DFT results

optB88-vdW predicts that matlockite-type CaFCl has an electron effective mass m* of 0.71 m_0.

revPBE+D3(BJ) predicts that wurtzite AlSb (P63mc) has a shear modulus (VRH average) of 30.42 GPa, a Hill Young's modulus E_H of 77.68 GPa, an elastic stiffness coefficient c11 of 102.9 GPa, an elastic stiffness coefficient c12 of 40.43 GPa and an elastic stiffness coefficient c13 of 28.22 GPa. Experimentally, AlSb (zincblende, F-43m) has a shear modulus of 31.1 GPa (isotropic polycrystal average) and a Young's modulus of 79.4 GPa (isotropic polycrystal average).

DFT (PBE) gives ordered Hf1.5Zr0.5NbN3 (P3m1) (-1% biaxial strain in the (0001) plane) a length of lattice vector a of 3.164 Å, a c-axis length of 15.71 Å, a density of 10.93 g/cm³, an average nearest-neighbor distance of 2.231 Å, a smallest first-neighbour distance of hafnium of 2.213 Å and a first-shell Hf bond distance (max.) of 2.273 Å.

DFT (r2SCAN) gives rock-salt indium(III) nitride (Fm-3m) a shear modulus (VRH average) of 109.3 GPa, a Hill Young's modulus E_H of 274.2 GPa, an elastic stiffness coefficient c11 of 293.4 GPa, an elastic stiffness coefficient c12 of 132.3 GPa and an elastic stiffness coefficient c44 of 134.1 GPa.

MACE-MPA-0 (machine-learned potential) predicts that Sr3ZrTi2O9 (P4/mmm) (+1% biaxial strain in the (110) plane) has an energy relative to the unstrained structure of 2.591 meV per atom and an average of the two in-plane principal stresses (tension taken as positive) of 3.101 GPa.

DFT (r2SCAN) predicts that rock-salt magnesium selenide (-1.2% biaxial strain in the (111) plane) has a computed smallest direct gap of 3.598 eV. When unstrained MgSe (zinc blende, F-43m) is measured, the band gap is 4.05 eV (300 K).

DFT (PBE) predicts that Li2Pd3SO8 (R-3m) has a cell volume per atom of 11.4 Å3/atom.

HSE06@PBE gives Sn3GeO4 (P21) (-2% biaxial strain in the (010) plane) a computed band gap of 2.15 eV.

DFT (LDA) gives Ba2GaSbS6 (Fm-3m) a cell volume per atom of 23.2 Å3/atom.

DFT (PBE) predicts that Li2TaPO6 (P4/m) (at 2 GPa) has a length of lattice vector a of 5.005 Å, a c-axis length of 3.835 Å, a density of 5.563 g/cm³, an average nearest-neighbor distance of 1.880 Å, a smallest first-neighbour distance of lithium of 2.347 Å and a first-shell Li bond distance (max.) of 2.502 Å.

rigid-ion Morse (force field) predicts that ordered Mg0.4Zn0.6O (I-4m2) (at 6 GPa) has a cell volume per atom of 11.4 Å3/atom.

MACE-MPA-0 (machine-learned potential) predicts that α-quartz silicon dioxide (P3221) (+1.5% uniaxial strain along [0001]) has a cell volume per atom of 13.5 Å3/atom. In experiments on unstrained SiO2 (P3221), the volume is 12.56 Å³/atom (diffraction).

DFT (PBEsol) gives NiFe (R-3m) a total magnetic moment per atom of 1.57 μ_B/atom. In the lab, Fe0.5Ni0.5 (alloy, Fm-3m) shows a saturation moment per atom of 1.69 μB (experimental value quoted from Swartzendruber et al.).

DFT (PBE) predicts that ordered KSnAs0.5Sb0.5 (P3m1) (+2% uniaxial strain along [1-100]) has a mean lateral strain ε_lat of -0.543 %.

SCAN predicts that CoTiF6 (Fm-3m) (remark: not the ground state; doubtful: the cell's symmetry or starting geometry may have kept it from a lower structure) has an electronic DOS in a window of about ±0.2 eV centered on the Fermi energy of 0.876 states/eV per atom and a spin polarisation near the Fermi level of -100 %.

MACE-MPA-0 (machine-learned potential) predicts that Ni5CuBi2 (Amm2) has a shear modulus (VRH average) of 21.60 GPa and a Hill Young's modulus E_H of 60.43 GPa.

PET-MAD-S 1.6 (machine-learned potential) gives a two-dimensional crystal of ordered SnS0.5Se0.5 (remark: doubtful: it relaxed to a cell whose proportions differ from the given one's by over 8%) an average two-dimensional elastic modulus E_2D of 20.22 N/m.

rigid-ion Morse (force field) predicts that zinc germanate (I-42d) has a cell volume per atom of 12.0 Å3/atom. Experiment gives Zn2GeO4 (R-3) a volume of 13.41 Å³/atom (diffraction).

DFT (r2SCAN) gives hexagonal dicobalt germanide (P63/mmc) a length of lattice vector a of 3.957 Å, a c-axis length of 4.942 Å, a density of 9.441 g/cm³, an average nearest-neighbor distance of 2.347 Å, a smallest first-neighbour distance of germanium of 2.285 Å and a first-shell Ge bond distance (max.) of 2.597 Å. When it is measured, a = 3.914, c = 5.004 Å (X-ray diffraction) and the density is 8.91 g/cm³ (hexagonal).

HSE06@PBE gives HfSnO4 (P2/c) (-1.2% biaxial strain in the (010) plane) a computed smallest direct gap of 4.975 eV.

PBE+D3(BJ) predicts that B2 rubidium fluoride has a computed band gap of 5.86 eV. Experimentally, RbF (Fm-3m) has a band gap of 10.3 eV.

HSE06@PBE gives m-lanthanum niobate (-1.5% biaxial strain in the (001) plane) a computed band gap of 5.52 eV. Experimentally, unstrained LaNbO4 (monoclinic fergusonite, C2/c) has a band gap of 4.35 eV (powder, UV-vis diffuse reflectance).

PET-OMat-S (machine-learned potential) predicts that Ga5BAs6 (P3m1) has a cell volume per atom of 22.1 Å3/atom.

DFT (PBEsol) gives HfVO4 (P-4m2) (remark: doubtful) an average nearest-neighbor distance of 1.990 Å.

DFT (LDA) predicts that GaAl4Sb5 (Cm) (-1.2% biaxial strain in the (100) plane) has a computed band gap of 0.80 eV. In experiments on Al0.8Ga0.2Sb (alloy, F-43m), the band gap is 1.49 eV (300 K, cast ingot, p-type 8.6e17 to 2.8e18 cm-3, optical).

r2SCANh gives ScGe2SbTe5 (P3m1) a computed band gap of 0.71 eV.

DFT (r2SCAN) predicts that tetragonal hafnia has a cell volume per atom of 11.1 Å3/atom. In the lab, HfO2 (P21/c) shows a volume of 11.53 Å³/atom (diffraction).

revTPSS predicts that MgGeN2 (P21/c) (+2% biaxial strain in the (010) plane, other dimensions held) has a computed smallest direct gap of 2.244 eV. Measurements on MgGeN2 (Pna21) find a band gap of 4.28 eV (film, optical transmittance).

DFT (LDA) gives mercury(I) chloride (I4/mmm) (+2% biaxial strain in the (100) plane) an electron effective mass m* of 0.67 m_0.

r2SCAN0 predicts that CaMgCl4 (C2/m) (+2% uniaxial strain along [010]) (remark: doubtful: it includes the strain energy of another functional's geometry) has an energy relative to the unstrained structure of 0.876 meV per atom.

DFT (PBE) predicts that ordered CuIn0.5Al0.5O2 (P-3m1) (-1% uniaxial strain along [0001]) has an energy relative to the unstrained structure of 1.311 meV per atom and an applied uniaxial stress (σ > 0 for tension) of -3.359 GPa.

DFT (PBE) gives GaAlO3 (R3c) (-3% biaxial strain in the (0001) plane, other dimensions held) an average nearest-neighbor distance of 1.860 Å, a smallest first-neighbour distance of oxygen of 1.851 Å and a first-shell O bond distance (max.) of 2.077 Å.